formula; space group; case; functional; volume [Å^3/atom]; experiment
Co3N; P-6m2; -; r2SCAN-L; 9.4; -
AsBr6CsLi2; R-3, no. 148; -; r2SCAN+D3(BJ); 33.5; -
Pt4Ta3V; I4/mmm, no. 139; -; PBEsol; 15.4; -
AlCaMgZn; F-43m, no. 216; at 1.5 GPa; r2SCAN+D4; 20.3; -
antiperovskite Lu3AlC; Pm-3m; -; HSE06; 21.4; -
Na4SSe; Pmmn, no. 59; 2 + 2 superlattice; PBEsol; 24.2; -
As2Ca3P; P-62m, no. 189; -; SevenNet-0 (machine-learned potential); 26.1; -
RbIO3; Pmn21; -; HSE06; 19.2; RbIO3 (Pm-3m): volume = 18.47 Å³/atom (diffraction)